DFT-HSE06 gives Sr3GeSe4 (Pmn2_1) a unit-cell parameter a of 12.34 Å, a unit-cell edge length b of 6.226 Å and a lattice parameter c of 6.227 Å.

In the lab, YSF (P4/nmm) shows a = 3.77, c = 6.8 Å (α (PbFCl type), X-ray powder diffraction). DFT-HSE06 predicts that tetragonal yttrium sulfide fluoride has a unit-cell parameter a of 3.769 Å and a lattice parameter c of 6.818 Å.

DFT-r2SCAN gives Zn incorporated on the Sn sublattice (next to 6 Pd and 3 Pt) in PdPtSn (P-62m) (site fraction 1/9) a unit-cell parameter a of 7.302 Å, a lattice parameter c of 3.324 Å, an average of the 9 shortest interatomic distances from the doping site of 2.705 Å and a volume change per atom of -1.858 %.

DFT-r2SCAN gives Zn substituting for Al (site 1 of 4) in Co5Cu2Al7 (P4/mmm) (7.14% Zn) a unit-cell parameter a of 2.818 Å, a lattice parameter c of 20.63 Å, an average of the 13 shortest interatomic distances from the doping site of 2.633 Å and a volume change per atom of -0.050 %.

DFT-r2SCAN gives ZrTi2WN2 (Amm2) a unit-cell parameter a of 3.090 Å, a unit-cell edge length b of 6.960 Å, a lattice parameter c of 7.315 Å, a density of 8.419 g cm⁻³, a mean nearest-neighbor separation of 2.074 Å and a minimum atomic pair distance r_min of 2.050 Å.

DFT-r2SCAN gives Ag incorporated on the Pd sublattice (next to 4 Pd and 8 Pt) in IrPt4Pd3 (C2/m) (site fraction 1/12) a unit-cell parameter a of 5.524 Å, a unit-cell edge length b of 5.521 Å, a lattice parameter c of 8.354 Å, an average of the 12 shortest interatomic distances from the doping site of 2.798 Å and a volume change per atom of 0.403 %.

HSE06+D3 gives Sb2SSeTe (Cm) a unit-cell parameter a of 20.33 Å, a unit-cell edge length b of 4.032 Å, a lattice parameter c of 13.49 Å, a density of 5.652 g cm⁻³, a mean nearest-neighbor separation of 2.709 Å and a β (conventional cell) of 129.8 °.

DFT-r2SCAN predicts that AgLiCdSiS4 (I-4) has a unit-cell parameter a of 5.514 Å, a lattice parameter c of 11.22 Å, a density of 3.735 g cm⁻³, a mean nearest-neighbor separation of 2.274 Å and an average distance d_avg from S to the 4 nearest atoms of 2.413 Å.

DFT-r2SCAN predicts that Sc incorporated on the Hf sublattice in Hf2V3Fe (R-3m) (site fraction 1/8) has a unit-cell parameter a of 5.180 Å, a lattice parameter c of 11.94 Å, an average of the 16 shortest interatomic distances from the doping site of 3.019 Å and a volume change per atom of 0.141 %.

DFT-r2SCAN gives In incorporated on the Hg sublattice in HgZn2S2Te (Imm2) (site fraction 1/5) a unit-cell parameter a of 4.046 Å, a unit-cell edge length b of 12.62 Å, a lattice parameter c of 5.722 Å, an average of the 4 shortest interatomic distances from the doping site of 2.767 Å and a volume change per atom of 0.716 %.

DFT-r2SCAN gives Mg substituting for Nb in beta-Nb2C (P-31m) (1 in 18) a unit-cell parameter a of 5.425 Å, a lattice parameter c of 4.962 Å, an average of the 3 shortest interatomic distances from the doping site of 2.242 Å and a volume change per atom of 0.166 %.

DFT-PBEsol predicts that a film with its surfaces parallel to the (001) planes of La3Ga2Ge4 (≈8-Å-thick layer, indices in the ordered crystal's lattice basis) has a unit-cell parameter a of 4.263 Å, a unit-cell edge length b of 11.43 Å, a mean nearest-neighbor separation of 2.707 Å and a vertical height h between the lowest and highest atoms of 6.181 Å.

DFT-r2SCAN predicts that Cu incorporated on the Ga sublattice (3-fold site) in iron trigallide (FeGa3) (P4_2/mnm) (site fraction 1/24) (remark: doubtful) has a unit-cell parameter a of 6.166 Å, a lattice parameter c of 6.561 Å, an average of the 3 shortest interatomic distances from the doping site of 2.516 Å and a volume change per atom of 0.385 %.

DFT-PBEsol gives Si substituting for Sb in U3Pd3Sb4 (I-43d) (12.5% Si) a unit-cell parameter a of 9.520 Å, an average of the 3 shortest interatomic distances from the doping site of 2.529 Å and a volume change per atom of -2.058 %.

DFT-r2SCAN gives RhPdGa (I4mm) a unit-cell parameter a of 2.911 Å and a lattice parameter c of 10.00 Å.

DFT-PBEsol gives Ag incorporated on the Cu sublattice in Ca3Cu2Al7 (C2/m) (site fraction 1/6) a unit-cell parameter a of 9.607 Å, a unit-cell edge length b of 5.546 Å, a lattice parameter c of 9.134 Å, an average of the 6 shortest interatomic distances from the doping site of 2.627 Å and a volume change per atom of 1.004 %.

DFT-r2SCAN gives Sc2Pt5Ge (Pbam) a unit-cell parameter a of 5.649 Å, a unit-cell edge length b of 11.29 Å and a lattice parameter c of 4.006 Å.

DFT-r2SCAN predicts that inverse spinel cobalt orthotitanate (Imma) (remark: not the ground state) has a unit-cell parameter a of 5.886 Å, a unit-cell edge length b of 5.948 Å and a lattice parameter c of 8.512 Å.

DFT-r2SCAN predicts that SrRuCuO5 (C2/c) has a unit-cell parameter a of 6.424 Å, a unit-cell edge length b of 9.259 Å and a lattice parameter c of 7.196 Å.

DFT-r2SCAN gives Ba incorporated on the Rb sublattice (site 1 of 2) in rubidium chloride (RbCl) (R3m) (site fraction 1/14) a unit-cell parameter a of 4.612 Å, a lattice parameter c of 24.14 Å, an average of the 6 shortest interatomic distances from the doping site of 3.102 Å and a volume change per atom of 2.643 %.

DFT-r2SCAN gives Ag substituting for Zn in Ca2ZnGa4Al3 (P-4m2) (1 in 4) a unit-cell parameter a of 4.248 Å, a lattice parameter c of 10.98 Å, an average of the 4 shortest interatomic distances from the doping site of 2.646 Å and a volume change per atom of 0.269 %.

r2SCAN+D3(BJ) gives Cd incorporated on the Zn sublattice (site 1 of 2) in Sn3ZnO4 (Amm2) (site fraction 1/4) a unit-cell parameter a of 3.818 Å, a unit-cell edge length b of 7.530 Å, a lattice parameter c of 18.84 Å, an average of the 4 shortest interatomic distances from the doping site of 2.273 Å and a volume change per atom of -1.012 %.

Measurements on K2ZrF6 (C2/c) find a = 6.566, b = 11.444, c = 6.942 Å (295 K, synchrotron powder X-ray diffraction, on the paper's own axes). DFT-HSE06 predicts that potassium zirconium fluoride (K2ZrF6) (C2/c) has a unit-cell parameter a of 6.594 Å, a unit-cell edge length b of 11.55 Å and a lattice parameter c of 7.000 Å.

DFT-r2SCAN gives InGa3N2Sb2 (C2) a unit-cell parameter a of 11.63 Å, a unit-cell edge length b of 5.392 Å, a lattice parameter c of 5.538 Å and a β (conventional cell) of 116.3 °.